Crystal; Symmetry; Case; Theory; Result; expt.
rock-salt rubidium fluoride; -; -; DFT (PBE); "Poisson's ratio νH in the Hill approximation 0.276; longitudinal wave speed cL in a polycrystal 3.420 km/s; polycrystalline transverse sound velocity 1.904 km/s; elastic Debye temperature θD 219.8 K"; Poisson's ratio 0.299 (rock salt, 295 K, Hill average of single-crystal constants, ultrasonic pulse), longitudinal speed of sound 3.42 km/s (rock salt, polycrystal), transverse speed of sound 1.82 km/s (rock salt, polycrystal), Debye temperature 216 K (NaCl structure, 298 K, from Debye-Waller factors, X-ray/neutron diffraction or Mossbauer)
BaCaTi2O6; Fm-3m; on the lattice of BaSrTi2O6; DFT (PBEsol); "Poisson's ratio νH in the Hill approximation 0.237; longitudinal wave speed cL in a polycrystal 7.940 km/s; polycrystalline transverse sound velocity 4.663 km/s; elastic Debye temperature θD 669.1 K"; -
SnSi3Ge4; #215; -; DFT (PBE); "Poisson's ratio νH in the Hill approximation 0.203; empirically predicted hardness HV 7.219 GPa; longitudinal wave speed cL in a polycrystal 5.468 km/s; polycrystalline transverse sound velocity 3.338 km/s; elastic Debye temperature θD 381.1 K"; -
cesium lead chloride (CsPbCl3); #221; fixed CsPbBr3 cell; RPBE; "Poisson's ratio νH in the Hill approximation 0.222; longitudinal wave speed cL in a polycrystal 2.344 km/s; polycrystalline transverse sound velocity 1.401 km/s; elastic Debye temperature θD 128.4 K"; unstrained CsPbCl3 (cubic perovskite, Pm-3m): Poisson's ratio 0.373 (single crystal, 323 K, isotropic Hill average from single-crystal elastic constants, ultrasonic pulse), longitudinal speed of sound 2.594 km/s (323 K, isotropic Hill average from single-crystal constants, pulse ultrasonic elastic constants), transverse speed of sound 1.166 km/s (323 K, isotropic Hill average from single-crystal constants, pulse ultrasonic elastic constants), Debye temperature 119 K (single crystal, 323 K, from elastic constants, isotropic Hill average from single-crystal elastic constants, ultrasonic pulse)
niobium iron antimonide half-Heusler; -; -; DFT (PBEsol); "Poisson's ratio νH in the Hill approximation 0.295; longitudinal wave speed cL in a polycrystal 5.844 km/s; polycrystalline transverse sound velocity 3.149 km/s; elastic Debye temperature θD 407.0 K"; Debye temperature 375 K (polycrystal, calorimetric, C/T vs T² fit below 11 K)
vacancy-ordered double perovskite Cs2WCl6; Fm-3m; -; DFT (PBEsol); "Poisson's ratio νH in the Hill approximation 0.281; longitudinal wave speed cL in a polycrystal 2.245 km/s; polycrystalline transverse sound velocity 1.238 km/s; elastic Debye temperature θD 134.1 K"; -
zinc-blende ZnS; #216; -; DFT (PBEsol); "Poisson's ratio νH in the Hill approximation 0.309; longitudinal wave speed cL in a polycrystal 5.461 km/s; polycrystalline transverse sound velocity 2.870 km/s; elastic Debye temperature θD 356.7 K"; Poisson's ratio 0.28 (Cleartran grade), longitudinal speed of sound 5.31 km/s (sphalerite), transverse speed of sound 2.56 km/s (sphalerite), Debye temperature 315 K (zincblende)
diamond (carbon); -; -; DFT-LDA; "Poisson's ratio νH in the Hill approximation 0.082; empirically predicted hardness HV 81.51 GPa; longitudinal wave speed cL in a polycrystal 18.14 km/s; polycrystalline transverse sound velocity 12.24 km/s; elastic Debye temperature θD 2248 K"; Poisson's ratio 0.07 (diamond, 298 K), Vickers hardness 96 GPa, longitudinal speed of sound 18000 m/s (diamond), transverse speed of sound 12.35 km/s (295 K, Voigt-Reuss-Hill average of measured elastic constants), Debye temperature 1860 K (diamond, 3-layer polytype, calorimetric, fitted where Cm = half of 3R)
cubic antiperovskite La3AlN; -; -; DFT (PBE); "Poisson's ratio νH in the Hill approximation 0.233; longitudinal wave speed cL in a polycrystal 4.718 km/s; polycrystalline transverse sound velocity 2.786 km/s; elastic Debye temperature θD 306.6 K"; -
cubic strontium stannate; -; -; DFT (PBEsol); "Poisson's ratio νH in the Hill approximation 0.236; longitudinal wave speed cL in a polycrystal 6.912 km/s; polycrystalline transverse sound velocity 4.065 km/s; elastic Debye temperature θD 561.5 K"; -
fluorite-type PtSn2; Fm-3m; -; DFT-LDA; "Poisson's ratio νH in the Hill approximation 0.387; longitudinal wave speed cL in a polycrystal 3.736 km/s; polycrystalline transverse sound velocity 1.605 km/s; elastic Debye temperature θD 192.5 K"; -
CsCl-type ruthenium monosilicide; -; -; DFT (PBE); "Poisson's ratio νH in the Hill approximation 0.314; longitudinal wave speed cL in a polycrystal 6.889 km/s; polycrystalline transverse sound velocity 3.587 km/s; elastic Debye temperature θD 511.7 K"; -